First-principles data

formula & symmetry & case & functional & result & measured \\
\hline
La2O2Te & I4/mmm & - & optB86b-vdW & formation energy -3.2 eV per atom & - \\
Cd4P2I3 & Pbca & on the r2SCAN+rVV10 structure & HISS & computed least direct gap 2.76 eV & - \\
kesterite Cu2GeSe4Zn & - & - & SCAN & lattice constant a 5.586 Å; lattice constant c 11.090 Å & a = 5.61 Å (X-ray diffraction) \\
filled skutterudite CeFe4P12 & - & - & BLYP & isotropic shear modulus 116 GPa; isotropic Young's modulus 268 GPa; isotropic Poisson's ratio 0.154; elastic constant C11 290 GPa; elastic constant C12 48.3 GPa; elastic constant C13 48.3 GPa & - \\